| crystal | symmetry | method | result | measured |
|---|---|---|---|---|
| Se₅Tl₂ | C2/m, No. 12 | HSEsol | theoretical lowest direct bandgap 0.76 eV; theoretical band gap with SOC 0.61 eV; mass density 7.06 g/cm³; ΔE vs. competing phases 31 meV per atom | - |
| N₂Sr₃ | Ia-3, No. 206 | DFT-r2SCAN | theoretical lowest direct bandgap 0.71 eV | - |
| AgPt₂Se₃ | P-3m1, No. 164 | r2SCAN+rVV10 | theoretical lowest direct bandgap 0.25 eV | - |
| ordered Ga₀.₂₅Al₀.₇₅P | P-43m, No. 215 | DFT-HSE06 | theoretical lowest direct bandgap 2.31 eV; theoretical band gap with SOC 2.28 eV; mass density 2.78 g/cm³; ΔE vs. competing phases 3 meV per atom | - |
| ZnCr2O4 | Fd-3m | DFT-r2SCAN | theoretical lowest direct bandgap 2.64 eV | - |
| ordered Sc₀.₂₅Al₀.₇₅N | Amm2, No. 38 | DFT-HSE06 | theoretical lowest direct bandgap 4.37 eV | - |
| Be₂CuGaTe₄ | I-42m, No. 121 | HSE06+D3 | theoretical lowest direct bandgap 2.35 eV; mass density 5.80 g/cm³; ΔE vs. competing phases 19 meV per atom | - |
| BaMn₂Sb₂ | I4/mmm, No. 139 | DFT-HSE06 | theoretical lowest direct bandgap 1.16 eV | band gap = 0.41 eV (tetragonal ThCr2Si2-type, four-probe electrical resistivity) |
| KO₈ScW₂ | P-3m1, No. 164 | DFT-HSE06 | theoretical lowest direct bandgap 5.81 eV | - |
| Al₄CdO₇ | C2/c, No. 15 | DFT-HSE06 | theoretical lowest direct bandgap 4.92 eV | - |
| LiNb₁₃O₃₃ | C2/m, No. 12 | r2SCANh | theoretical lowest direct bandgap 3.51 eV; theoretical band gap with SOC 3.07 eV; mass density 4.41 g/cm³; ΔE vs. competing phases 20 meV per atom | - |
| CdCu₂S₃SeSn | Cm, No. 8 | DFT-HSE06 | theoretical lowest direct bandgap 1.08 eV; theoretical band gap with SOC 1.06 eV; mass density 4.96 g/cm³; ΔE vs. competing phases 3 meV per atom | - |